Simulation summary

| compound | space group | case | theory | result | lab value |
|---|---|---|---|---|---|
| N2SiSr | P21/c | neutral V(N) (3-fold site), cell size N_atoms = 32 | HSE06@PBE | theoretical maximum bandgap in the neighbourhood of the Fermi energy 2.461 eV; theoretical electronic gap between occupied and empty levels 0.903 eV; total spin moment ms of the cell 1 μB; maximum spin magnetic moment on a single atom 0.056 μB | undoped N2SiSr (P21/c): band gap 4.2 eV (powder, diffuse reflectance) |
| rhombohedral NaNbO3 | R3c | - | PBE0 | theoretical maximum bandgap in the neighbourhood of the Fermi energy 5.091 eV; theoretical electronic gap between occupied and empty levels 5.091 eV | NaNbO3 (Pbcm): band gap 3.4 eV (photoconductivity) |